Calculated properties

With DFT (PBEsol), we obtain for rhombohedral ordered Ga0.2Al0.8P0.4As0.6 (R3m) a volume of 21.9 Å³/atom.

Calculations on Wadsley–Roth Nb12WO33 ((100)-plane biaxial strain: +0.5%) with DFT (PBEsol) yield a volume of 13.8 Å³/atom.

Calculations on hexagonal TiCoGe (P-62m) (uniaxial ε_[0001] = +1.6%, ε⊥ = 0) with SevenNet-0 (machine-learned potential) yield an energy relative to the unstrained cell of 2.414 meV/atom and a uniaxial stress, positive in tension of 3.479 GPa.

With MACE-MPA-0 (machine-learned potential), we obtain for tetragonal LiHg2GaTe4 (I-4) a bulk modulus of 26 GPa.

With SOGGA11, we obtain for WCoPt2 (I4/mmm) (spins alternating (101) planes) a net magnetic moment of 0.00 μB/atom.

With HSE03, we obtain for L21 Ni2CuSn a volume of 13.0 Å³/atom. In experiments on Ni2CuSn (Fm-3m), the volume is 13.05 Å³/atom (diffraction).

With MS2, we obtain for PtLi7 (Fm-3m) (+3% biaxial strain in the (001) plane) (remark: doubtful: the k-mesh, or the interpolation on it, may be too coarse) a density of states within about 0.2 eV of the Fermi level of 0.362 states/eV per atom.

With DFT (PBEsol), we obtain for rhombohedral KPrS2 (R-3m) ((0001)-plane biaxial strain: -1.6%) a volume of 26.2 Å³/atom. In experiments on unstrained KPrS2 (R-3m), the volume is 27.77 Å³/atom (302 K, diffraction).

Calculations on C14H12N2S4 (P-1) with DFT (r2SCAN) (remark: doubtful: it includes the strain energy of another functional's geometry) yield a formation energy of 0.00 eV/atom.

With DFT (r2SCAN), we obtain for TaPt6Pb (Amm2) (+0.5% biaxial strain in the (100) plane) a volume of 16.6 Å³/atom.

Calculations on orthorhombic LiGaSnSe4 (Ama2) with AK13 yield a mean electron effective mass of 0.33 m_e.

With DFT (r2SCAN), we obtain for orthorhombic NaAuO2 (Cmcm) (uniaxial [010] strain of +1%) a mean electron effective mass of 0.76 m_e.

Calculations on rhombohedral NiNbO3 (R-3c) with DFT (r2SCAN) yield a net magnetic moment of 0.20 μB/atom.

With rMS-RPBEl, we obtain for cubic AgNi4Sn (F-43m) a volume of 13.1 Å³/atom.

With r2SCAN+rVV10, we obtain for monoclinic Cs2AsGeH (P21/m) a mean electron effective mass of 0.24 m_e.

With hybrid DFT (HSE06), we obtain for Zr3RuZn2 (I4/mmm) (I4/mmm order with 56% unlike pairs) (remark: doubtful: the average over energy may be far from the value at the Fermi level itself, and can even change the other way) a density of states within about 0.4 eV of the Fermi level of 0.344 states/eV per atom.

With SevenNet-l3i5 (machine-learned potential), we obtain for MnNi6Cd (P4/mmm) (remark: without LO-TO splitting) a highest zone-center phonon frequency of 256 cm-1.

Calculations on rhombohedral EuHg (R-3m) with DFT (PBEsol) yield an energy relative to the CsCl type structure of 213.7 meV/atom, a Poisson's ratio (Hill average) of 0.364, a longitudinal speed of sound in a polycrystal of 2.162 km/s, a transverse speed of sound in a polycrystal of 1.000 km/s and an elastic Debye temperature of 106.5 K.

Calculations on Ba2TlVO6 (R-3) with DFT (PBEsol) (remark: doubtful) yield a static dielectric constant of 92.7.

With HSEsol+SOC, we obtain for monoclinic La3Hg2Sn4 (C2/m) a density of states within about 0.2 eV of the Fermi level of 0.316 states/eV per atom.

Calculations on orthorhombic ordered Hf0.5Ti0.5GeO4 (Imm2) ((001)-plane biaxial strain: +0.75%) with HSE12s yield a theoretical band gap of 3.84 eV.

Calculations on YUO4 (P4/mmm) (+2.4% biaxial strain in the (001) plane, other dimensions held) with DFT (PBEsol) yield a net magnetic moment of 0.17 μB/atom.

With MACE-MPA-0 (machine-learned potential), we obtain for trigonal Ag2Fe2TiSe6 (P-31m) (remark: doubtful: it relaxed to a cell whose proportions differ from the given one's by over 8%) a lowest optical phonon at the zone centre (negative if imaginary) of -43.32 cm⁻¹.

Calculations on orthorhombic La2Ni3 (Cmce) (uniaxial [001] strain of +2%) with DFT (LDA) yield a volume of 17.9 Å³/atom. As measured, unstrained La2Ni3 (Cmce) has a volume of 19.68 Å³/atom (diffraction).

Calculations on In3GaAl2N6 (Cm) with hybrid DFT (HSE06) yield a theoretical band gap of 1.94 eV.

Calculations on trigonal LaTaN2O (P3221) with mBJ yield a mean electron effective mass of 0.50 m_e.

With rev-vdW-DF2, we obtain for tetragonal Mo2Al3 (I4/mmm) (remark: doubtful) a density of states within about 0.2 eV of the Fermi level of 0.529 states/eV per atom.

Calculations on trigonal Gd2Pd6In (P-3m1) (uniaxial [0001] strain of -0.75%) with DFT (r2SCAN) yield a spin polarisation near the Fermi level of 7.87 %, a largest spin moment on one atom of 7.092 μB, an energy relative to the unstrained cell of 0.218 meV/atom and a uniaxial stress, positive in tension of -0.530 GPa.

With DFT (PBEsol), we obtain for full-Heusler ZrCo2Ga (Fm-3m) a density of 8.695 g/cm³, a mean distance to the nearest neighbour of 2.586 Å, a lattice constant a of 5.972 Å and a mean distance from the Co site to its 8 nearest neighbours of 2.586 Å.

Calculations on tetragonal Lu2Co2O3Se2 (I4/mmm) with DFT (PBEsol) (remark: not the ground state) yield a density of states within about 0.2 eV of the Fermi level of 0.655 states/eV per atom, a spin polarisation near the Fermi level of -47.74 %, a shear modulus (Hill average) of 35.01 GPa, a Young's modulus (Hill average) of 91.77 GPa, an elastic constant C11 of 204.2 GPa and an elastic constant C12 of 71.62 GPa.

With r2SCAN+D3(BJ), we obtain for monoclinic C2F3N (P21/c) (pressure: 1.5 GPa) (remark: doubtful) a mean electron effective mass of 2.94 m_e.

With EAM (force field), we obtain for orthorhombic Ta2FeCo2 (Immm) (remark: doubtful: it relaxed to a cell whose proportions differ from the given one's by over 8%) a shear modulus (Hill average) of 64.14 GPa, a Young's modulus (Hill average) of 176.2 GPa, a Poisson's ratio (Hill average) of 0.373, a longitudinal speed of sound in a polycrystal of 4.947 km/s, a transverse speed of sound in a polycrystal of 2.223 km/s and an elastic Debye temperature of 311.9 K.